{"formula": "rutile VO2(001)", "case": "t_film = 4.2 Å", "xc": "PBEsol", "work function φ [eV]": 4.83, "measured": "VO2 (P21/c): work function 4.81 eV"}
{"formula": "WReMoS6", "case": "two-dimensional crystal", "xc": "LDA", "remark": "doubtful: differences from other cells or methods may come from unequal k-meshes, smearings or other settings", "work function φ [eV]": 4.26}
{"formula": "CaAu2Cd", "case": "(110)-oriented film, slab thickness of about 7 Å", "xc": "r²SCAN", "work function φ [eV]": 3.51}
{"formula": "Al3BAs4(11-20)", "sg": "R3m", "case": "t_film = 5.8 Å", "xc": "LDA", "work function φ [eV]": 4.83}
{"formula": "TaNbAsP", "sg": "Imm2", "case": "(100) surface, 5.0 Å film", "xc": "PBEsol", "work function φ [eV]": 4.71}
{"formula": "Ti4C3N(11-20)", "sg": "R-3m", "case": "t_film = 4.5 Å", "xc": "PBEsol", "work function φ [eV]": 3.95}
{"formula": "Al", "case": "(001)-oriented film, ~10 Å thick, outermost Al replaced by In", "xc": "PBEsol", "remark": "doubtful", "work function φ [eV]": 3.85}
{"formula": "HfTeSe", "case": "two-dimensional crystal", "xc": "r2SCAN+rVV10", "work function φ [eV]": 4.95}
{"formula": "PdSe2", "sg": "Pa-3", "case": "(010) surface, 6.3 Å film", "xc": "PBE", "work function φ [eV]": 5.11, "measured": "PdSe2 (puckered pentagonal layered, Pbca): work function 4.88 eV (film, 20 layers, Kelvin probe force microscopy)"}
{"formula": "MoNbAs2", "sg": "P-3m1", "case": "(10-10) surface, 11.5 Å film", "xc": "RPBE", "work function φ [eV]": 4.50}
{"formula": "B2 CoAl(110)", "sg": "Pm-3m", "case": "t_film = 6.0 Å", "xc": "PBEsol", "work function φ [eV]": 4.90}
{"formula": "NiSi2(111)", "sg": "Fm-3m", "case": "t_film = 9.4 Å", "xc": "PBE", "work function φ [eV]": 4.51, "measured": "NiSi2 (Fm-3m): work function 5.03 eV"}
{"formula": "Ta2NbGe4Si2", "case": "(001)-oriented film, around 13 Å in thickness, indices relative to the ordered structure's axes", "xc": "PBEsol", "work function φ [eV]": 4.38}
{"formula": "MoC", "case": "(10-10)-oriented film, ~8 Å thick, outermost C replaced by As", "xc": "PBE", "work function φ [eV]": 4.87}
{"formula": "ScAg2Al", "sg": "Fm-3m", "case": "(110) surface, 9.2 Å film", "xc": "PBE", "work function φ [eV]": 3.63}
{"formula": "C", "sg": "R-3m", "case": "sheet, 1 layer", "xc": "HSEsol", "remark": "doubtful", "work function φ [eV]": 4.35, "measured": "C (graphene, P63/mmc): work function 4.6 eV (monolayer)"}
{"formula": "PdNiGe2(010)", "sg": "P2_1/m", "case": "t_film = 3.5 Å", "xc": "PBEsol", "work function φ [eV]": 4.87}
{"formula": "TaNbN", "sg": "P4/nmm", "case": "(100) surface, 7.8 Å film", "xc": "PBE+rVV10L", "work function φ [eV]": 3.78}
{"formula": "InSn(010)", "sg": "C2/m", "case": "t_film = 5.7 Å", "xc": "AM05", "work function φ [eV]": 3.94}
{"formula": "Cs2GeCS", "sg": "P-6m2", "case": "(11-20) surface, 5.4 Å film", "xc": "PBEsol", "remark": "doubtful: the cells may differ in a second way, such as a distortion that only some of them made, so their differences needn't come from the stated change", "work function φ [eV]": 3.69}
{"formula": "dhcp Co(0001)", "case": "t_film = 13.9 Å", "xc": "r²SCAN", "work function φ [eV]": 4.97, "measured": "Co (hcp, P63/mmc): work function 5.1 eV ((0001) face, 300 K, photoemission)"}
{"formula": "Ru3Rh4(100)", "sg": "C2/m", "case": "t_film = 13.4 Å", "xc": "PBE", "work function φ [eV]": 4.71}
{"formula": "AuCuSb", "sg": "Pmm2", "case": "(010) surface, 10.5 Å film", "xc": "PBEsol", "work function φ [eV]": 4.81}
{"formula": "TaWO4(110)", "sg": "I4_1md", "case": "t_film = 4.9 Å", "xc": "PBE", "work function φ [eV]": 4.59}
{"formula": "NaPd3(100)", "sg": "I4/mmm", "case": "t_film = 3.9 Å", "xc": "PBEsol", "work function φ [eV]": 3.41}
{"formula": "VNiSi(110)", "sg": "F-43m", "case": "t_film = 3.8 Å", "xc": "AM05", "work function φ [eV]": 4.15}
{"formula": "rock salt SnSe(110)", "case": "t_film = 14.9 Å", "xc": "r²SCAN", "work function φ [eV]": 4.13, "measured": "SnSe (Pnma): work function 3.9 eV"}
{"formula": "Sc4COCl4", "sg": "P2/m", "case": "sheet, 2 layers", "xc": "PBE+D3(BJ)", "work function φ [eV]": 4.35}
{"formula": "CdSnS3", "sg": "R3m", "case": "two-dimensional crystal, 1-layer slab", "xc": "PBE+D3(BJ)", "remark": "doubtful", "work function φ [eV]": 6.62}
{"formula": "Ca2As(100)", "sg": "I4/mmm", "case": "t_film = 9.2 Å", "xc": "PBE", "work function φ [eV]": 2.54}
{"formula": "FeNiB", "sg": "Ima2", "case": "(010) surface, 7.5 Å film", "xc": "PBEsol", "work function φ [eV]": 4.03}
{"formula": "TiSi", "case": "(100)-oriented film, ~10 Å thick, outermost Si replaced by C", "xc": "LDA", "work function φ [eV]": 3.28}